DFT results

* Sb<sub>2</sub>Te<sub>3</sub> (antimony telluride) (No. 166), -3% biaxial strain in the (0001) plane: HSE06 calculated E<sub>gap</sub> 0.00 eV; vs expt.: unstrained Sb2Te3 (tetradymite, R-3m): band gap 0.3 eV (298 K)
* GaAlN2 (R3m), +2% biaxial strain in the (0001) plane: LDA (remark: without LO-TO splitting) maximum zone-center phonon frequency (no LO-TO splitting) 710 cm⁻¹
* LuF<sub>3</sub> (lutetium fluoride) (No. 164), -2.4% uniaxial strain along [0001]: PBE elastic strain energy 8.712 meV atom⁻¹, uniaxial stress (tension positive) -8.155 GPa
* ordered Ge<sub>0.2</sub>Si<sub>0.8</sub> (No. 160), +1% uniaxial strain along [0001]: PBE mean lateral strain ε<sub>lat</sub> -0.155 %
* rock-salt aluminum nitride, +2% uniaxial strain along [111], other dimensions held: B3LYP calculated E<sub>g</sub>^dir 7.217 eV; vs expt.: AlN (F-43m): smallest direct gap 5.93 eV (film, spectroscopic ellipsometry)
* ordered Mg<sub>0.5</sub>Cd<sub>0.25</sub>Zn<sub>0.25</sub>S (No. 123): PBEsol (remark: without LO-TO splitting) maximum zone-center phonon frequency (no LO-TO splitting) 296 cm⁻¹
* ordered PbS<sub>0.25</sub>Se<sub>0.5</sub>Te<sub>0.25</sub> (No. 6): PW91 (remark: doubtful) hole eff. mass (directional harmonic avg.) 0.231 m_0
* C54 niobium disilicide (No. 70): PBE lattice constant a 4.814 angstrom, length of lattice vector b 8.494 angstrom, c-axis length 8.691 angstrom, mass per unit volume 5.572 g cm⁻³, mean nearest-neighbor separation 2.558 angstrom; vs expt.: NbSi2 (hexagonal, P6222): density 5.5 g/cm³
* TiSSe, sheet, on the lattice of MoSSe: r2SCAN (remark: doubtful) E<sub>vac</sub> − E<sub>F</sub> 5.28 eV
* TiNiCu (No. 107), +2% uniaxial strain along [110]: LDA mean lateral strain ε<sub>lat</sub> -0.407 %
* AlInO<sub>3</sub> (No. 167), +2% biaxial strain in the (0001) plane: PW91 calculated E<sub>gap</sub> 1.67 eV
* InBi (indium bismuthide) (No. 129), -2.4% uniaxial strain along [001]: r2SCAN+D3(BJ) calculated E<sub>gap</sub> 0.00 eV
* Be (P63/mmc), at 12 GPa: r2SCAN+rVV10 ρ × λ parallel to the c axis 24.51 10⁻¹⁶ Ω m²
* Ge2NCl (Pmn21): rev-vdW-DF2 hole eff. mass (directional harmonic avg.) 0.773 m_0
* GaAl<sub>2</sub>AsSb<sub>2</sub> (No. 156): LDA compression modulus 61 GPa
* PbZrO<sub>3</sub> (lead zirconate) (No. 38), -1% biaxial strain in the (001) plane: PBE distance from Zr to its farthest first-shell neighbor 2.246 angstrom, strain along the (001) plane normal 0.946 %
* Sr<sub>2</sub>BiTaO<sub>6</sub> (No. 38): r2SCAN electron effective mass m* 0.91 m_0
* NbReS<sub>2</sub>Se<sub>2</sub> (No. 160), +2% biaxial strain in the (0001) plane: LDA (VWN) (remark: doubtful: the average over energy may be far from the value at the Fermi level itself, and can even change the other way) density of states within about 0.2 eV of the Fermi energy 0.656 states/eV per atom
* ordered ZrAs<sub>1.25</sub>P<sub>0.75</sub> (No. 6): revPBE density of states within about 0.4 eV of the Fermi energy 0.184 states/eV per atom
* hexagonal close-packed zinc, +2% uniaxial strain along [0001], other dimensions held: PET-OMat-S (machine-learned potential) elastic strain energy 1.054 meV atom⁻¹, uniaxial stress (tension positive) 1.054 GPa
* GeSc<sub>2</sub>Te<sub>4</sub>, 2D slab: WC calculated E<sub>g</sub>^dir 1.100 eV
* Pb<sub>2</sub>AsTaO<sub>6</sub> (No. 38): HSE06@PBE calculated E<sub>gap</sub> 1.45 eV
* eta carbide (Fe<sub>2</sub>C), spins alternating (100) planes: PBE (remark: doubtful: it includes the strain energy of another functional's geometry) ΔE relative to the FM-initialized calculation 194.6 meV per Fe atom
* TiSiO<sub>4</sub> (titanium orthosilicate) (No. 65): PBE compression modulus 236 GPa
* CaCu5-type LaCo<sub>5</sub>, -1% biaxial strain in the (0001) plane: PBEsol strain along the (0001) plane normal 0.872 %
* SnGeTi2O8 (P3): GLLB-SC calculated E<sub>g</sub>^dir 6.515 eV
* YInGa4N6 (Cm), +3.6% biaxial strain in the (010) plane, other dimensions held: PBE mean nearest-neighbor separation 2.056 angstrom, shortest Y–neighbor distance in the first coordination shell 2.293 angstrom, distance from Y to its farthest first-shell neighbor 2.357 angstrom
* ordered InSb<sub>0.5</sub>As<sub>0.5</sub> (No. 115), P-4m2 order with 67% unlike pairs: PBE lattice constant a 4.535 angstrom, c-axis length 12.83 angstrom, mass per unit volume 5.366 g cm⁻³, mean nearest-neighbor separation 2.748 angstrom
* PbZrO<sub>2</sub>Se (No. 99), -2% biaxial strain in the (100) plane: GLLB-SC (remark: doubtful) electron effective mass m* 0.64 m_0
* monoclinic WTa₂CN₂ (No. 6), -2.4% biaxial strain in the (010) plane: PBE density of states within about 0.2 eV of the Fermi energy 0.132 states/eV per atom, elastic strain energy 30.21 meV atom⁻¹, mean biaxial stress (tension positive) -17.42 GPa
* ordered WSe<sub>0.75</sub>Te<sub>1.25</sub> (No. 156): rev-vdW-DF2 mass per unit volume 9.458 g cm⁻³, mean nearest-neighbor separation 2.647 angstrom, lattice constant a 3.447 angstrom, average distance from the W site to its 6 nearest neighbors 2.667 angstrom
* ordered In<sub>0.5</sub>Ga<sub>0.5</sub>P<sub>0.25</sub>Sb<sub>0.75</sub> (No. 156): PBEsol lattice constant a 4.339 angstrom, c-axis length 14.32 angstrom, mass per unit volume 5.441 g cm⁻³, mean nearest-neighbor separation 2.591 angstrom